Calculated properties

Crystal, Symmetry, Case, Theory, Remark, Top optical phonon [cm⁻¹], experiment
silicon disulfide, Pna2₁, "biaxial ε∥ = -0.75%, (001) plane", GGA-PBEsol, without LO-TO splitting, 563, "unstrained SiS2 (bulk chain structure of edge-sharing tetrahedra, Ibam): highest zone-centre phonon 630 cm⁻¹ (Raman)"
vanadium disilicide, Fddd, "biaxial ε∥ = -0.5%, (100) plane", r²SCAN, without LO-TO splitting, 489, -
CsSr2Nb3O10, P4/mmm, -, r²SCAN, without LO-TO splitting, 944, -
Cu3Au-type TiIr₃, -, "biaxial ε∥ = -1%, (111) plane", r²SCAN, without LO-TO splitting, 225, -
Ca₂SeH₂, I4/mmm, -, HSE, without LO-TO splitting, 1038, -
Cu₇Sn, Fm3̄m, -, GFN1-xTB (tight binding), without LO-TO splitting, 215, -
Hg₄STe₃, P3m1, -, r²SCAN, without LO-TO splitting, 237, -
Au4Sn2Se3STe2, P1, on the lattice of Ag4Sn2Se3STe2, GGA-PBEsol, without LO-TO splitting, 354, -